{"compound": "cubic boron monoarsenide", "space_group": "F-43m", "method": "TPSS", "calculated minimum direct band gap [eV]": 3.343, "measured": "smallest direct gap 4.12 eV (zinc blende, 300 K, spectroscopic ellipsometry)"}
{"compound": "orthorhombic ordered Cd0.2Mg0.8S0.2Se0.8", "space_group": "Imm2", "method": "PBEsol", "calculated VBM–CBM gap [eV]": 2.0}
{"compound": "triclinic AgPbF6", "space_group": "P-1", "method": "PET-MAD-S 1.6 (machine-learned potential)", "atomic volume [Å³ per atom]": 16}
{"compound": "L12 MgAg3", "space_group": "Pm-3m", "method": "AM05", "average DOS within approximately ±0.2 eV of the Fermi level [states/eV per atom]": 0.278, "average Fermi velocity [10⁵ m/s]": 12.41}
{"compound": "tetragonal Mn2PdZn", "space_group": "P4/mmm", "method": "LDA (VWN)", "remark": "not the ground state", "magnetization M [μ_B/atom]": 1.9}
{"compound": "monoclinic ordered GaSbP0.5As1.5", "space_group": "Cm", "method": "PBEsol+D3(BJ)", "remark": "doubtful", "average DOS within approximately ±0.2 eV of the Fermi level [states/eV per atom]": 0.095}
{"compound": "rhombohedral ordered YSc0.5In0.5N2", "space_group": "R3m", "method": "PET-OMAD-S (machine-learned potential)", "lowest ω_opt(Γ) (< 0 if imaginary) [cm⁻¹]": 93.11}
{"compound": "zincblende manganese mononitride", "space_group": "F-43m", "system": "(110)-plane biaxial strain: -1%", "method": "r²SCAN", "remark": "without LO-TO splitting", "maximum zone-center phonon frequency (no LO-TO splitting) [cm⁻¹]": 583}